Calculated properties

[GGA-PBEsol] AgCl2Na (R-3m, No. 166): lattice constant a = 3.958 Å, lattice constant c = 18.63 Å, density = 3.977 g/cm³, mean distance to the nearest neighbour = 2.747 Å
[GGA-PBEsol] B8CrFe (P2/m, No. 10), -1.5% [100] uniaxial strain: lattice constant a = 4.506 Å, lattice constant b = 2.935 Å, lattice constant c = 5.352 Å, density = 4.560 g/cm³, mean distance to the nearest neighbour = 1.771 Å, shortest distance from Cr to its first shell of neighbours = 2.014 Å
[GGA-PBEsol] CO2 (Ima2, No. 46): lattice constant a = 8.601 Å, lattice constant b = 6.394 Å, lattice constant c = 4.036 Å, density = 2.634 g/cm³, mean distance to the nearest neighbour = 1.386 Å, shortest distance from C to its first shell of neighbours = 1.376 Å [measured: CO2 (solid, Pa-3): density = 1530 kg/m³ (194 K)]
[PBE+D3(BJ)] 3R-WS2 (R3m), -2.25% biaxial strain in the (0001) plane: lattice constant a = 3.086 Å, lattice constant c = 18.31 Å, density = 8.178 g/cm³, mean distance to the nearest neighbour = 2.394 Å, shortest distance from W to its first shell of neighbours = 2.394 Å, longest distance from W to its first shell of neighbours = 2.394 Å [measured: unstrained WS2 (3R, R3m): a = 3.162, c = 18.35 Å, density = 7.73 g/cm³]
[GGA-PBE] AlSiZn2 (Fm-3m, No. 225), pressure: 12 GPa: lattice constant a = 6.105 Å, density = 5.423 g/cm³, mean distance to the nearest neighbour = 2.644 Å, mean distance from the Al site to its 8 nearest neighbours = 2.644 Å
[PBE+D3(BJ)] ordered GaSe0.75S0.25 (P3m1, No. 156): lattice constant a = 3.737 Å, lattice constant c = 15.73 Å, density = 4.781 g/cm³, mean distance to the nearest neighbour = 2.444 Å, shortest distance from Ga to its first shell of neighbours = 2.394 Å, longest distance from Ga to its first shell of neighbours = 2.472 Å
[GGA-PBEsol] MoS3Se3W2, 2D slab, -1.2% in-plane uniaxial strain perpendicular to the shortest lattice vector: lattice constant a = 3.214 Å, lattice constant b = 16.43 Å, mean distance to the nearest neighbour = 2.427 Å, height between the outermost atoms = 3.437 Å, shortest distance from W to its first shell of neighbours = 2.376 Å, longest distance from W to its first shell of neighbours = 2.523 Å
[GGA-PBEsol] HfO8SiZr2 (C2/m, No. 12), -2% [100] uniaxial strain: lattice constant a = 9.050 Å, lattice constant b = 6.235 Å, lattice constant c = 4.780 Å, density = 6.366 g/cm³, mean distance to the nearest neighbour = 1.910 Å, shortest distance from O to its first shell of neighbours = 1.818 Å
[GGA-PBEsol] CuGdLaO4 (I4mm, No. 107): lattice constant a = 3.903 Å, lattice constant c = 12.16 Å, density = 7.597 g/cm³, mean distance to the nearest neighbour = 2.143 Å
[GGA-PBEsol] ordered GaP0.4As0.4Sb0.2 (I-4m2, No. 119), biaxially strained by +3.6% in the (001) plane: lattice constant a = 4.152 Å, lattice constant c = 27.27 Å, density = 4.818 g/cm³, mean distance to the nearest neighbour = 2.468 Å, shortest distance from As to its first shell of neighbours = 2.484 Å, longest distance from As to its first shell of neighbours = 2.485 Å
[GGA-PBEsol] O8Sn3Zn2 (P63mc, No. 186): lattice constant a = 6.268 Å, lattice constant c = 9.302 Å, density = 6.452 g/cm³, mean distance to the nearest neighbour = 2.032 Å, shortest distance from O to its first shell of neighbours = 2.007 Å, longest distance from O to its first shell of neighbours = 2.271 Å
[r2SCAN+rVV10] Se4TaTe4W3 (P3m1, No. 156): lattice constant a = 3.455 Å, lattice constant c = 27.27 Å, density = 9.181 g/cm³, mean distance to the nearest neighbour = 2.616 Å
[GGA-PBEsol] Ba3O9Ru2Zr (P63/mmc, No. 194), biaxially strained by -3.6% in the (0001) plane: lattice constant a = 5.552 Å, lattice constant c = 14.63 Å, density = 7.225 g/cm³, mean distance to the nearest neighbour = 2.135 Å, shortest distance from O to its first shell of neighbours = 1.959 Å, longest distance from O to its first shell of neighbours = 2.053 Å [measured: unstrained Ba3O9Ru2Zr (P63/mmc): a = 5.783, c = 14.251 Å (diffraction)]
[GGA-PBEsol] ordered ZrTa0.5Nb0.5N2 (Pmm2, No. 25): lattice constant a = 3.044 Å, lattice constant b = 5.467 Å, lattice constant c = 5.292 Å, density = 9.658 g/cm³, mean distance to the nearest neighbour = 2.208 Å
[GGA-PBEsol] Zn2SSe (R3m), -0.8% uniaxial strain along [0001]: lattice constant a = 3.895 Å, lattice constant c = 18.91 Å, density = 4.847 g/cm³, mean distance to the nearest neighbour = 2.346 Å, shortest distance from S to its first shell of neighbours = 2.311 Å, longest distance from S to its first shell of neighbours = 2.354 Å
[GGA-PBEsol] ordered W0.75Mo0.25O3 (I4mm, No. 107): lattice constant a = 7.524 Å, lattice constant c = 7.877 Å, density = 6.252 g/cm³, mean distance to the nearest neighbour = 1.826 Å, shortest distance from Mo to its first shell of neighbours = 1.734 Å, longest distance from Mo to its first shell of neighbours = 1.893 Å
[PBE+U] CrF5Rb (P1, No. 1): lattice constant a = 5.653 Å, lattice constant b = 7.859 Å, lattice constant c = 10.59 Å
[GGA-PBEsol] Cd2O7Re2 (Fd-3m, No. 227): lattice constant a = 10.27 Å, density = 8.707 g/cm³, mean distance to the nearest neighbour = 2.014 Å [measured: a = 10.236 Å (phase I, cubic pyrochlore, 250 K, diffraction), density = 8.82 g/cm³ (pyrochlore, single crystal, pycnometry)]
[GGA-PBE] Ga3MnPr (P4/mmm, No. 123): lattice constant a = 6.618 Å, lattice constant c = 6.641 Å
[GGA-PBEsol] Fe2MnNi3 (Pmmm, No. 47), biaxially strained by -0.75% in the (100) plane: lattice constant a = 2.460 Å, lattice constant b = 3.521 Å, lattice constant c = 7.318 Å, density = 8.979 g/cm³, mean distance to the nearest neighbour = 2.436 Å, shortest distance from Mn to its first shell of neighbours = 2.443 Å
[GGA-PBE] Cu3Pt9Ta3V (P-6m2, No. 187): lattice constant a = 5.557 Å, lattice constant c = 9.182 Å
[PBE+D3(BJ)] B5GaN4P2 (Amm2, No. 38), pressure: 1 GPa: lattice constant a = 6.538 Å, lattice constant b = 2.820 Å, lattice constant c = 15.14 Å, density = 2.876 g/cm³, mean distance to the nearest neighbour = 1.559 Å, shortest distance from N to its first shell of neighbours = 1.384 Å
[r²SCAN] C5GeSi4Sn2 (Pm, No. 6), -2.4% [100] uniaxial strain: lattice constant a = 4.485 Å, lattice constant b = 3.203 Å, lattice constant c = 10.95 Å, density = 5.094 g/cm³, mean distance to the nearest neighbour = 1.983 Å, shortest distance from Sn to its first shell of neighbours = 2.118 Å
[GGA-PBEsol] CaIn2 (P63/mmc, No. 194): lattice constant a = 4.874 Å, lattice constant c = 7.638 Å, density = 5.700 g/cm³, mean distance to the nearest neighbour = 3.008 Å, shortest distance from Ca to its first shell of neighbours = 3.211 Å, longest distance from Ca to its first shell of neighbours = 3.819 Å [measured: a = 4.9, c = 7.75 Å (CaIn2 type)]